Benchmark for PbCu2O2 (C2/c)

### Band gap
| source | value | notes |
|---|---|---|
| r2SCAN | 0.85 eV | calculated |
| rVV10 | 0.58 eV | calculated |
| PBE | 0.67 eV | calculated |
| GLLB-SC, on the r²SCAN structure | 2.29 eV | calculated |
| revPBE | 0.70 eV | calculated |
| MS2 | 0.42 eV | calculated |
| optB86b-vdW | 0.59 eV | calculated |
| vdW-DF3-opt2 | 0.60 eV | calculated |
| PBEsol | 0.46 eV | calculated |
| mBJ | 0.56 eV | calculated |
| LDA | 0.43 eV | calculated |
| HSE06 | 1.59 eV | calculated |
| PW91 | 0.56 eV | calculated |
| PBE0 | 2.44 eV | calculated |
| experiment | 1.7 eV | powder, optical measurement |

### Volume
| source | value | notes |
|---|---|---|
| optB88-vdW | 15.48 Å³/atom | calculated |
| r²SCAN+D3 | 14.63 Å³/atom | calculated |
| HSEsol | 14.71 Å³/atom | calculated |
| WC | 14.53 Å³/atom | calculated |
| HISS | 15.35 Å³/atom | calculated |
| PBEsol | 14.58 Å³/atom | calculated |
| HSE06 | 15.53 Å³/atom | calculated |
| BLYP | 17.17 Å³/atom | calculated |
| PBE | 15.77 Å³/atom | calculated |
| PBE+D3 | 14.84 Å³/atom | calculated |
| PBE0 | 15.51 Å³/atom | calculated |
| revPBE | 16.36 Å³/atom | calculated |
| LDA | 13.95 Å³/atom | calculated |
| r2SCAN | 15.03 Å³/atom | calculated |
| experiment | 15.08 Å³/atom | diffraction |